DFT (LDA) gives delafossite copper aluminum oxide [R-3m, no. 166] (+3% biaxial (10-10) strain at constant perpendicular cell length) (remark: without LO-TO splitting) a highest optical phonon frequency at Γ of 702 cm-1. Experimentally, unstrained CuAlO2 (delafossite 3R, R-3m) has a highest zone-centre phonon of 773 cm⁻¹ (powder, 300 K, Raman spectroscopy).

r²SCANh gives monoclinic Cd2InNaSSe3 [Cm, no. 8] a calculated minimum direct band gap of 2.069 eV.

hybrid DFT (HSE06) gives cubic F6MoNaTl2 [Fm-3m, no. 225] (-1% (111) biaxial strain) a total magnetic moment per atom of 0.30 Bohr magnetons per atom.

DFT-PBEsol gives orthorhombic NbNi2 [Immm, no. 71] a formation energy from the elements of -0.26 eV atom⁻¹.

DFT (LDA) gives tetragonal BrInO4Sb2 [P4/mmm, no. 123] a volume per atom of 15.3 Å³/atom.

DFT (LDA) gives monoclinic dicopper tin trisulfide (P = 3 GPa) a calculated band gap of 0.00 eV.

DFT-PBEsol gives tetragonal AgAu2Zn [P4/mmm, no. 123] an elastic Debye temperature θ_D of 175.1 K.

MS-B86bl predicts that tetragonal AlGa2Zr [P4/mmm, no. 123] has a formation energy from the elements of -0.51 eV atom⁻¹.